Crystal  Space group  System  lab value  Method  Result
Tl2PbSb  P4/nmm  -  -  PBEsol, Reuss's bound at 300 K  PBEsol-calculated K_Reuss at 300 K 33.4 GPa
In2GaPS2  P3m1  -  -  r²SCAN+rVV10, averaged at 300 K  average hole effective mass 0.36 m_e
chalcopyrite TlCuS2  -  -  density = 6.32 g/cm³ (chalcopyrite)  r²SCAN+rVV10  theoretical density 6.28 g/cm^3; E_compound − E_competing phases 3 meV atom⁻¹; cohesive energy 3.47 eV atom⁻¹; density of states at the Fermi level 0.02 per eV per atom
CsThAu4  P6/mmm  -  -  DFT-PBEsol  square-wire resistivity ρ (w = 8 nm, T = 300 K) 21.2 uOhm cm
AgNO3  P21/m  -  -  r²SCAN+rVV10  calculated E_gap 2.3 eV
K2Na(SCN)3  R3c  -  -  DFT (r2SCAN)  formation energy from the elements -0.5 eV atom⁻¹
CsLiTiSe3  Cmc21  -  -  r²SCAN+rVV10  magnetic moment per atom 0.0 μB per atom
LaCo2B2  I4/mmm  -  -  DFT-PBEsol  phonon-limited resistivity along the most conductive direction at 300 K 15.35 uOhm cm; ratio of the resistivity along the least conductive direction to that along the most conductive 1.62; phonon-limited electrical resistivity at 77 K from the Ziman formula 2.52 uOhm cm; phonon-limited temperature coefficient of resistivity α (300 K) 0.42 % per K; τ_Drude(300 K) 15.4 fs; PBEsol plasma energy 3.92 eV
InTeCl  Pm  -  -  r²SCAN+rVV10  low-frequency dielectric constant 10
Li2Sr3Ge3  Cmcm  -  -  r²SCAN+rVV10  theoretical density 4.10 g/cm^3; E_compound − E_competing phases 43 meV atom⁻¹; cohesive energy 3.23 eV atom⁻¹; density of states at the Fermi level 0.41 per eV per atom
BaCrTe2  Cmcm  -  -  r²SCAN+rVV10  me* 0.58 m_e
LiNiO2  C2/m  -  LiNiO2 (R-3m): highest zone-centre phonon = 545 cm⁻¹ (powder, Raman scattering)  harmonic phonons (r²SCAN+U, with PBEsol+U's Born charges)  minimum Γ-point optical phonon frequency using r2SCAN with a Hubbard U correction (imaginary modes negative) 235 cm⁻¹; highest Γ-point phonon frequency without LO-TO splitting (r2SCAN+U) 614 cm⁻¹; lowest phonon frequency at cell-doubling wave vectors (r2SCAN+U, negative if imaginary) 81 cm⁻¹; wavenumber of the largest imaginary mode at the r²SCAN+U level (written as negative, 0 if absent) 0 cm⁻¹; maximum phonon frequency ω_max calculated with r²SCAN+U 670 cm⁻¹; ⟨ωph⟩ (r2SCAN+U) 383 cm⁻¹
AgGaBr4  P-42c  -  -  HSE06+D3  magnetic moment per atom 0.0 μB per atom
Sr(ClO4)2 (strontium perchlorate)  P4/nnc  -  Sr(ClO4)2 (phase not stated): formation enthalpy = -762.69 kJ/mol (298 K)  r²SCAN+rVV10  formation energy from the elements -0.8 eV atom⁻¹
ThAl2C2  P-3m1  -  -  DFT (r2SCAN)  transparency bandwidth above the lowest plasmon energy 0.00 eV; bandwidth of hyperbolic dispersion 0.76 eV; C* (CIE L*C*h) 6; CIELAB L* 69; a* (redness/greenness) -6; CIELAB b* -3
beta-strontium cyanamide  -  -  volume = 17.12 Å³/atom (293 K, diffraction)  DFT-PBEsol  atomic volume 17 A^3/atom
MoO3 (molybdenum trioxide)  R3m  -  MoO3 (orthorhombic alpha-MoO3, Pnma): smallest direct gap = 3.2 eV (nanostructure, diffuse reflectance spectroscopy)  r²SCAN+D4  calculated smallest direct band-gap energy Eg,dir 3.53 eV
CsTaB2O6  Cm  -  -  DFT (r2SCAN)  formation energy from the elements -2.8 eV atom⁻¹
KGeSiH  P3m1  -  -  DFT (r2SCAN)  atomic volume 21 A^3/atom
La4Ac  Cmcm  -  -  r²SCAN+rVV10  theoretical density 6.88 g/cm^3; E_compound − E_competing phases 7 meV atom⁻¹; cohesive energy 4.15 eV atom⁻¹; density of states at the Fermi level 1.54 per eV per atom
In6Te5Se4  P31m  -  -  DFT-PBE  magnetic moment per atom 0.0 μB per atom
CaNi3Zn2  P6/mmm  -  -  DFT (r2SCAN)  electrical resistivity of a square nanowire 8 nm wide at 300 K (r2SCAN) 9.5 uOhm cm
Cs2KAl3F12  R-3m  -  -  r²SCAN, of the electrons alone, at long wavelengths  optical refractive index 1.427; linear birefringence 0.000
ordered K0.5Li0.5I  P63/mmc  -  -  r²SCAN+rVV10  formation energy from the elements -1.5 eV atom⁻¹
SrMg2Ge2O7  C2/c  no spin  -  DFT (r2SCAN)  formation energy from the elements -2.5 eV atom⁻¹
Li4ThGe2  R-3m  temperature: 300, doping: 20  -  scattering in proportion to the density of states in r²SCAN with spin-orbit coupling  thermopower at 300 K for electron doping of 10²⁰ cm⁻³ in the DOS scattering model -9 uV/K; S (p = 10²⁰ cm⁻³, T = 300 K, τ⁻¹ ∝ DOS) -9 uV/K
skutterudite rhodium triphosphide  -  -  -  PBEsol, quasi-harmonic to first order  average linear thermal expansion coefficient from 300 to 1000 K calculated with PBEsol 5.8 ×10⁻⁶ K⁻¹; average linear thermal expansion coefficient at 300 K (PBEsol) 4.9 ×10⁻⁶ K⁻¹; thermodynamic Gruneisen parameter γth from PBEsol at T = 300 K 1.13; thermal pressure coefficient αK_T at 300 K (PBEsol) 2.42 MPa/K
Y5Ir2  C2/c  -  -  DFT (r2SCAN)  transport spin polarization (negative if minority spins dominate) 0.0 %; smallest unscreened plasma frequency for any polarisation direction 1.49 eV; largest principal plasma frequency 2.05 eV; ρλ product 32.7 10⁻¹⁶ Ω m²; minimum ρλ over the transport axes 25.7 10⁻¹⁶ Ω m²; resistivity–mean free path product along the least favorable axis 42.0 10⁻¹⁶ Ω m²
Hg3SnF6  R-3  -  -  r²SCAN+rVV10 with independent particles and HSE06's gap, at 589 nm  refractive-index anisotropy Δn at 589 nm (when below the direct energy gap) 0.997; sub-direct-gap refractive index n(589 nm) 2.25
CaSnO3 (calcium stannate)  R-3  temperature: 300  CaSnO3 (Pnma): thermal conductivity = 0.0333 W/(cm K) (338.6 K, specimen density 5.08 g/cm3, 0.57% water absorption)  Boltzmann equation in PET-MAD (on a structure that the potential relaxed and DFT didn't)  mean LTC at 300 K (phonon Boltzmann equation, machine-learned force field) 11.60 W/(m K); phonon thermal conductivity in the direction of highest conductivity at 300 K from Boltzmann transport calculations with an ML potential 12.70 W/(m K); smallest eigenvalue of κ_lat (ML potential, phonon BTE, T = 300 K) 9.40 W/(m K); anisotropy factor κ_lat(max)/κ_lat(min) at T = 300 K from the BTE with MLIP force constants 1.35; Tr(κL)/3 of the isotope-pure crystal at 300 K from the phonon Boltzmann equation with an ML interatomic potential 11.70 W/(m K); average phonon broadening relative to mode frequency at 300 K from the BTE with a machine-learning force field 1.5 %
Zr6OsBi2  I4/mmm  -  -  DFT (r2SCAN)  theoretical density 9.02 g/cm^3; E_compound − E_competing phases 185 meV atom⁻¹; cohesive energy 5.46 eV atom⁻¹; density of states at the Fermi level 0.73 per eV per atom
ScTi2B6  P6/mmm  -  -  DFT (r2SCAN)  formation energy from the elements -1.0 eV atom⁻¹